Calculated properties

compound	symmetry	case	method	remark	result	observed
monoclinic TaNbO$_2$I$_4$	Cm, No. 8	-	TASK	-	electron band mass 0.88 m₀	-
monoclinic Cs$_4$Cu$_4$Te$_3$Se	Cm, No. 8	-	r2SCAN meta-GGA	doubtful	hole effective mass m$_h$* harmonically averaged over directions 0.612 m₀	-
hexagonal CaZnSn	P6$_3$mc, No. 186	at 0.5 GPa	SevenNet-l3i5 (machine-learned potential)	without LO-TO splitting	maximum zone-center phonon frequency (no LO-TO splitting) 182 cm⁻¹	-
BaAg2O2	I41/amd	-	HSE06 hybrid DFT	-	atomic volume 18.8 Å³ per atom	-
tetragonal KRbLiVTe$_4$	I$\bar{4}$, No. 82	-	GGA-PBEsol	-	calculated energy gap 0.61 eV	-
monoclinic Zr$_2$NbMo$_5$	C2/m, No. 12	-	MACE-MPA-0 (machine-learned potential)	without LO-TO splitting	maximum zone-center phonon frequency (no LO-TO splitting) 228 cm⁻¹	-
Sc2InAlN4	P3m1	-	HSE06 hybrid DFT	-	calculated energy gap 2.89 eV	-
orthorhombic PtAl$_7$	Fmmm, No. 69	-	GGA-PBEsol	-	electron-phonon coupling parameter 0.588; electronic MFP λ$_e$ (T = 300 K) 8.253 nm	-
Zr3Ti2Zn	P4/mmm	-	HSE06 hybrid DFT	without LO-TO splitting	maximum zone-center phonon frequency (no LO-TO splitting) 235 cm⁻¹	-
orthorhombic SnPbGe$_4$	Imm2, No. 44	-	PET-OMAD-S (machine-learned potential)	-	heat of formation 0.12 eV atom⁻¹	-
tetragonal zinc aluminum selenide	I$\bar{4}$2m, No. 121	+2% biaxial strain in the (110) plane	PET-MAD-S 1.6+D3(BJ) (machine-learned potential)	-	atomic volume 24.3 Å³ per atom	unstrained ZnAl2Se4 (I-4): volume 23.58 Å³/atom (diffraction)
vulcanite copper(II) telluride	Pmmn, No. 59	-	HSE06+D3(BJ)	without LO-TO splitting	maximum zone-center phonon frequency (no LO-TO splitting) 220 cm⁻¹	-
BaCaAg2As2	C2/m	-	HISS+SOC	-	calculated energy gap 0.73 eV	-
Ta2NbRu6Pt3	C2/m	at 2 GPa	SevenNet-0 (machine-learned potential)	without LO-TO splitting	maximum zone-center phonon frequency (no LO-TO splitting) 193 cm⁻¹	-
rhombohedral Mo$_4$Pt	R$\bar{3}$m, No. 166	-	GGA-PBEsol	-	elastic stiffness coefficient c$_{33}$ 482.1 GPa; elastic stiffness coefficient c$_{44}$ 96.23 GPa; ν (Hill average) 0.336; longitudinal sound velocity v$_l$ (polycrystalline) 5.715 km s⁻¹; polycrystalline shear wave velocity 2.842 km s⁻¹; elastic-constant Debye temperature T$_D$ 382.3 K	-
orthorhombic Ba$_4$Li$_3$AgAs$_4$	Imm2, No. 44	-	HISS+SOC	-	calculated smallest direct gap 1.598 eV	-
monoclinic Ba$_2$CaMgZn$_2$Se$_6$	C2/m, No. 12	-	DFT-LDA	doubtful: the cell and its end members may not have kept one structure	enthalpy of mixing ΔH$_{mix}$ from the Cmcm end members BaCaZnSe$_3$ and BaMgZnSe$_3$ -0.654 meV/atom	-
D019 Fe$_3$Sn	P6$_3$/mmc, No. 194	+1.8% shear strain between [11-20] and [0001]	r2SCAN meta-GGA	without LO-TO splitting	maximum zone-center phonon frequency (no LO-TO splitting) 267 cm⁻¹	-
K3Sc3Se2STe3	Cm	-	optB88-vdW	-	hole effective mass m$_h$* harmonically averaged over directions 0.331 m₀; enthalpy of mixing ΔH$_{mix}$ from the R3m end members KScSeTe and KScSTe 0.866 meV/atom	-
tetragonal SrMo$_2$Si$_2$C	P4/mmm, No. 123	-	vdW-DF-cx	-	D(E) averaged from about 0.4 eV below to about 0.4 eV above E$_F$ 0.476 states/eV per atom	-
trigonal Sc$_3$In$_2$YN$_6$	P$\bar{3}$m1, No. 164	-	HISS	-	calculated smallest direct gap 3.095 eV	-
Pb3ZnSTe3	R3m	on the lattice of Hg3ZnSTe3	PET-OMAD-S (machine-learned potential)	without LO-TO splitting	maximum zone-center phonon frequency (no LO-TO splitting) 333 cm⁻¹	-
orthorhombic SrCu$_2$O$_3$	Pmmn, No. 59	-	BEEF-vdW	-	calculated energy gap 0.00 eV	-
orthorhombic Nb$_5$Al$_3$	Cmmm, No. 65	on the lattice of Nb5In3	optB88-vdW	-	D(E) averaged from about 0.2 eV below to about 0.2 eV above E$_F$ 0.736 states/eV per atom	-
tetragonal Zr$_2$Ag$_3$	P4/nmm, No. 129	-1% biaxial strain in the (100) plane	r2SCAN meta-GGA	without LO-TO splitting	maximum zone-center phonon frequency (no LO-TO splitting) 219 cm⁻¹	-
Mn3FeNi2	P4/mmm	-	HSE06 hybrid DFT	doubtful: it relaxed to a cell whose proportions differ from the given one's by over 8%	D(E) averaged from about 0.4 eV below to about 0.4 eV above E$_F$ 0.262 states/eV per atom; spin polarization around the Fermi energy -3.27 %; largest local spin magnetic moment μ$_{spin}$ 4.028 Bohr magnetons	-
cubic CaPdTe	F$\bar{4}$3m, No. 216	-	HSE06 hybrid DFT	-	calculated energy gap 0.78 eV	-
rhombohedral RbAgF$_2$	R$\bar{3}$m, No. 166	-	vdW-DF2	-	heat of formation -2.18 eV atom⁻¹	-
monoclinic Pt$_3$S$_4$Te$_2$	C2/m, No. 12	-	MS-B86bl	doubtful: it includes the strain energy of another functional's geometry	heat of formation -0.28 eV atom⁻¹	-
orthorhombic GaAl$_2$P$_3$	Imm2, No. 44	-	vdW-DF3-opt2	-	atomic volume 20.6 Å³ per atom	-
triclinic ZnGa$_2$Se$_3$Te	P1, No. 1	-	WC	doubtful: it includes the strain energy of another functional's geometry	heat of formation -0.52 eV atom⁻¹	-
rhombohedral Cd$_5$SSe$_4$	R3m, No. 160	-	PET-OMat-S (machine-learned potential)	-	G$_H$ 15.56 GPa; E$_{Hill}$ 41.93 GPa; elastic stiffness coefficient c$_{11}$ 71.08 GPa; elastic stiffness coefficient c$_{12}$ 35.10 GPa; elastic stiffness coefficient c$_{13}$ 30.72 GPa; elastic stiffness coefficient c$_{33}$ 76.49 GPa	-